Ag7Au5In2Sn2 (I-42m, no. 121) by GGA-PBEsol => theoretical band gap 0.00 eV
CuInS2 (P3m1, no. 156) by PBE+D3(BJ) => theoretical band gap 0.00 eV [experiment: CuInS2 (chalcopyrite, I-42d): band gap 1.53 eV]
CdZnSeS (I2_12_12_1, no. 24) by PBE0@PBE => theoretical band gap 2.63 eV [experiment: Cd0.5Zn0.5S0.5Se0.5 (wurtzite, P63mc): band gap 2.43 eV (film, 300 K, optical transmission)]
Pb6SeS5 (C2/m, no. 12), (010) face, 12.8 Å thin film by GGA-PBE => theoretical band gap 1.15 eV